Mg$_{2}$ZnO$_{3}$ (P$\bar{3}$m1) by HSE06@PBE -> computed electronic band gap 5.00 eV
hafnium disulfide (HfS$_{2}$) (P4$_{2}$/nmc) by GW (G₀W₀@LDA) -> computed electronic band gap 1.41 eV; vs observed: HfS2 (C6): band gap = 1.96 eV (indirect)
rutile germanium dioxide, +1% biaxial strain in the (001) plane by GW (G₀W₀@PBE) -> computed electronic band gap 3.50 eV; vs observed: unstrained GeO2 (rutile, P42/mnm): band gap = 4.68 eV
Ga$_{5}$N$_{2}$P$_{2}$As (R3m), -1% uniaxial strain along [0001] by DFT-PBE -> computed electronic band gap 0.00 eV
CrNbO4 (Cmmm), spins alternating (010) planes by DFT-PBE -> computed electronic band gap 0.00 eV; vs observed: CrNbO4 (alloy, P42/mnm): band gap = 2.39 eV (UV-vis diffuse reflectance)
ordered Ni$_{3}$Ge$_{0.5}$Si$_{0.5}$ (P4/mmm), +2% biaxial strain in the (001) plane by DFT-PBEsol -> computed electronic band gap 0.00 eV
Co$_{4}$GeTi (P$\bar{6}$m2), at 5 GPa by DFT (LDA) -> computed electronic band gap 0.00 eV
AlGa$_{2}$P$_{3}$ (P3m1), on the lattice of AlGa2As3 by HSE06@PBE -> computed electronic band gap 1.91 eV
trigonal ordered GaTe0.25Se0.25S0.5 (No. 156) by r²SCAN+D3(BJ) -> computed electronic band gap 0.79 eV
baddeleyite-type hafnium oxide, -1.5% biaxial strain in the (100) plane by PBE0 -> computed electronic band gap 6.28 eV; vs observed: unstrained HfO2 (monoclinic, P21/c): band gap = 5.8 eV
rock-salt lead telluride by GW (G₀W₀@PBE) -> computed electronic band gap 1.16 eV; vs observed: band gap = 0.3 eV (298 K)
LiCa$_{2}$LaTi$_{4}$O$_{12}$ (I4/mmm), at 8 GPa by hybrid DFT (HSE06) -> computed electronic band gap 3.52 eV
rhombohedral lanthanum gallate, +1.5% biaxial strain in the (0001) plane by DFT-PBE -> computed electronic band gap 3.48 eV; vs observed: unstrained LaGaO3 (orthorhombic perovskite, Pnma): band gap = 4.4 eV
InGa2ScN4 (P3m1), +0.5% uniaxial strain along [0001] by HSEsol -> computed electronic band gap 2.18 eV
MgLiBi (F$\bar{4}$3m) by PBEsol+SOC -> computed electronic band gap 0.00 eV; vs observed: band gap = 0.4 eV (antifluorite type)
Na$_{2}$Bi$_{2}$S$_{3}$Se (Imm2) by HSE06@PBE -> computed electronic band gap 1.10 eV